{"compound": "Re₄Ta₃Zr", "space_group": "#160", "method": "DFT (r2SCAN)", "V/N [Å3/atom]": 17.3}
{"compound": "Co₃CuSi₈", "space_group": "#221", "method": "DFT (r2SCAN)", "V/N [Å3/atom]": 12.8}
{"compound": "Be₂F₈Hf", "space_group": "#142", "method": "DFT (r2SCAN)", "V/N [Å3/atom]": 12.2}
{"compound": "C₂Ta₂TiV", "space_group": "#156", "method": "DFT (r2SCAN)", "V/N [Å3/atom]": 12.9}
{"compound": "BeGe₂Hf₃V₃", "space_group": "#189", "method": "DFT-PBEsol", "V/N [Å3/atom]": 15.6}
{"compound": "C₂DyRu₄ScSi₂", "space_group": "#38", "method": "DFT-PBEsol", "V/N [Å3/atom]": 14.3}
{"compound": "BEr₂Ir₆", "space_group": "#225", "method": "DFT-PBEsol", "V/N [Å3/atom]": 14.8}
{"compound": "B₂MoNiTa", "space_group": "#44", "method": "DFT (r2SCAN)", "V/N [Å3/atom]": 10.6}
{"compound": "HfN₂Pa₂Si", "space_group": "#59", "method": "DFT (r2SCAN)", "V/N [Å3/atom]": 15.7}
{"compound": "KNaFeAlO4", "space_group": "P41", "method": "r²SCAN+U", "V/N [Å3/atom]": 14.4}
{"compound": "Zr6Ni20P13", "space_group": "P-6", "method": "DFT (r2SCAN)", "V/N [Å3/atom]": 12.4, "lab value": "volume 12.54 Å³/atom (diffraction)"}
{"compound": "NSc₆Sn₂", "space_group": "#225", "method": "DFT (r2SCAN)", "V/N [Å3/atom]": 20.1}
{"compound": "Hf7ZrO16", "space_group": "P-42m", "method": "DFT (r2SCAN)", "V/N [Å3/atom]": 14.1}
{"compound": "Al₄IrNi₈PtTi₂", "space_group": "#35", "method": "DFT (r2SCAN)", "V/N [Å3/atom]": 12.4}
{"compound": "Zr3SiB5", "space_group": "P-62m", "method": "DFT (r2SCAN)", "V/N [Å3/atom]": 11.2}
{"compound": "Hf5Ir2Sb", "space_group": "I4/mcm", "method": "DFT (r2SCAN)", "V/N [Å3/atom]": 20.5}